HSE06@PBE run on cubic sodium tetraselenoantimonate, at 1.5 GPa finished: computed bandgap energy = 1.69 eV
AM05 run on Sc3HfAg4 (space group I4/mmm, tetragonal), ordering with I4/mmm symmetry, 42% of pairs unlike finished: electronic density of states near the Fermi level (within about 0.4 eV) = 1.120 states/eV per atom
HSE06 run on CaPb3Ge2O8 (space group C2), -1% uniaxial strain along [010] finished: a = 6.980 Å, b = 9.745 Å, c lattice constant = 6.977 Å, crystallographic density D_x = 7.205 g/cm3, nearest-neighbor distance averaged over all atoms = 1.931 Å, shortest bond length from Ca to its first coordination sphere = 2.371 Å
PBEsol run on Ag4AlSnSb2 (space group P-4m2, tetragonal) finished: atomic volume = 20.3 Å³ per atom
mBEEF run on Fe3CoPd4 (space group C2/m, monoclinic) finished: computed bandgap energy = 0.00 eV
PBEsol run on ordered Ba0.25Ca0.75S (space group Cmmm, orthorhombic) (remark: doubtful) finished: effective mass of electrons = 0.42 m0
HSE06 run on Li2GeTe3 (space group P1, triclinic) (remark: doubtful: it includes the strain energy of another functional's geometry) finished: ΔE_f = -0.55 eV atom⁻¹
HSE06 run on In2O3 (space group Cmc21), +3% biaxial strain in the (001) plane finished: atomic volume = 20.3 Å³ per atom; vs observed: unstrained In2O3 (R-3c): volume = 12.61 Å³/atom (diffraction)
HLE17 run on A-gadolinium sesquioxide, sheared by +3.6% between the [11-20] and [1-100] axes finished: net spin moment = 2.80 Bohr magnetons per atom
PET-OMat-S+D3(BJ) (machine-learned potential) run on SbI3Cl8 (space group P-1, triclinic) finished: atomic volume = 31.7 Å³ per atom; vs observed: volume = 31.29 Å³/atom (diffraction)
PBEsol run on CdMgZn3O5 (space group P1, triclinic), -1.2% strain applied along the [010] axis finished: computed bandgap energy = 0.73 eV
GFN1-xTB (tight binding) run on Al4BP5 (space group R3m) finished: atomic volume = 19.6 Å³ per atom
r2SCAN run on cobaltous iodide, nanosheet, at the lattice parameters of CdI2 finished: IP = 6.47 eV
r²SCAN+D3(BJ) run on SbTeSe4 (space group C2/c, monoclinic) finished: electronic density of states near the Fermi level (within about 0.4 eV) = 0.352 states/eV per atom
r2SCAN run on Ti5WRu4 (space group P4/mmm, tetragonal) finished: atomic volume = 14.8 Å³ per atom
MS-PBEl run on La5P4Sb (space group Immm) (remark: doubtful: it includes the strain energy of another functional's geometry) finished: ΔE_f = -1.55 eV atom⁻¹
r²SCAN+D3(BJ)-ATM run on KRuO3 (space group P21/c), +1% biaxial strain in the (001) plane finished: largest local magnetic moment (spin contribution) = 0.482 μ_B
LDA run on PtRhNiAl3 (space group P4mm, tetragonal), +2.4% [110] uniaxial strain, lateral dimensions fixed finished: electronic density of states near the Fermi level (within about 0.2 eV) = 0.402 states/eV per atom
r2SCAN run on Ta3HfO8 (space group Cmmm, orthorhombic) (remark: doubtful: the cells may differ in a second way, such as a distortion that only some of them made, so their differences needn't come from the stated change) finished: electronic density of states near the Fermi level (within about 0.4 eV) = 0.901 states/eV per atom
HSE06 run on Cs2K3AuO2Te (space group P-4m2, tetragonal) finished: computed bandgap energy = 2.42 eV
rev-vdW-DF2 run on Sc3BiN (space group Pm-3m) finished: electronic density of states near the Fermi level (within about 0.2 eV) = 0.882 states/eV per atom, G_VRH = 41.51 GPa, Young's modulus E in the Hill approximation = 109.6 GPa, C11 = 153.4 GPa, C12 = 76.11 GPa, C44 = 43.53 GPa
PBEsol run on ordered Ag2Se0.5S0.5 (space group R-3m, rhombohedral) finished: ΔE_f = 0.04 eV atom⁻¹
PBEsol run on RbTlSc2S4 (space group P-6m2) finished: G_VRH = 32.02 GPa, Young's modulus E in the Hill approximation = 80.37 GPa, C11 = 95.00 GPa, C12 = 32.63 GPa, C13 = 32.27 GPa
BEEF-vdW run on La8Bi2Te4SeS (space group C2/m, monoclinic) finished: electronic density of states near the Fermi level (within about 0.4 eV) = 0.733 states/eV per atom